{"compound": "Mn₂ScMoO₆", "space_group": "R3", "method": "r2SCAN+U", "magnetization M [μB/atom]": 0.1}
{"compound": "YFeO₂", "space_group": "R3̄m", "method": "r2SCAN+U", "density [g/cc]": 4.67, "energy relative to competing phases [meV atom⁻¹]": 217}
{"compound": "RbNa(NO3)2", "space_group": "R3m", "method": "DFT (r2SCAN)", "mean atomic volume [Å^3/atom]": 15}
{"compound": "Sc₄(SO₃)(SO₄)₅", "space_group": "P1", "system": "gap: HSE06, wavelength: 589, thickness: 500", "method": "r2SCAN with independent particles and HSE06's gap, at long wavelengths", "zero-frequency IPA refractive index n(0)": 1.61, "independent-particle birefringence Δn in the long-wavelength limit": 0.040}
{"compound": "cesium tetrachloroaluminate (CsAlCl₄)", "space_group": "I4/mcm", "method": "hybrid DFT (HSE06)", "computed energy band gap [eV]": 6.3}
{"compound": "Pu₃Ru₂In", "space_group": "P4/mmm", "method": "DFT-PBE", "maximum atomic magnetic moment μ_max [μB]": 5.28, "saturation magnetization [T]": 1.28, "modulus of the electron spin polarization P(EF) [%]": 82, "energy change from FM to the most stable non-FM ordering [meV per magnetic atom]": 0.0}
{"compound": "ZrTa4W3C8", "space_group": "R-3m", "method": "DFT (r2SCAN)", "density [g/cc]": 13.80, "energy relative to competing phases [meV atom⁻¹]": 168, "cohesive energy Ec [eV/atom]": 8.03, "D(EF) [per eV per atom]": 0.31}
{"compound": "Cr₂SiO₅", "space_group": "C2/c", "method": "r2SCAN+U", "max. AM spin splitting [eV]": 0.25, "average altermagnetic spin splitting [eV]": 0.059, "stabilization energy of the best altermagnetic state over the best non-altermagnetic state [meV per magnetic atom]": 3.9}
{"compound": "Cs2Ni3Se4", "space_group": "Fmmm", "method": "hybrid DFT (HSE06)", "computed energy band gap [eV]": 2.0}
{"compound": "α-palladium(II) chloride", "method": "r2SCAN+rVV10", "density [g/cc]": 4.37, "energy relative to competing phases [meV atom⁻¹]": 36, "cohesive energy Ec [eV/atom]": 3.03, "experiment": "density = 4 g/cm³ (rhombic); PdCl2 (phase not stated): cohesive energy = 2.83 eV per atom (heats of formation)"}
{"compound": "GeSi₂O₆", "space_group": "C2", "method": "hybrid DFT (HSE06)", "computed energy band gap [eV]": 6.8}
{"compound": "LaTcO₂N", "space_group": "Pnma", "method": "DFT (r2SCAN)", "maximum atomic magnetic moment μ_max [μB]": 1.32, "saturation magnetization [T]": 0.00, "energy change from FM to the most stable non-FM ordering [meV per magnetic atom]": -158}
{"compound": "V3Pt", "space_group": "Fm-3m", "method": "DFT-PBE", "mean atomic volume [Å^3/atom]": 14, "experiment": "V3Pt (Pm-3n): volume = 13.95 Å³/atom (diffraction)"}
{"compound": "La2SnI2", "space_group": "R-3m", "method": "rev-vdW-DF2", "density [g/cc]": 5.45, "energy relative to competing phases [meV atom⁻¹]": -7}
{"compound": "Pb2MnWO6", "space_group": "Pnma", "method": "r2SCAN+U", "density [g/cc]": 9.02, "energy relative to competing phases [meV atom⁻¹]": -5}
{"compound": "CsAuTe", "space_group": "Pmma", "method": "DFT (r2SCAN)", "magnetization M [μB/atom]": 0.0}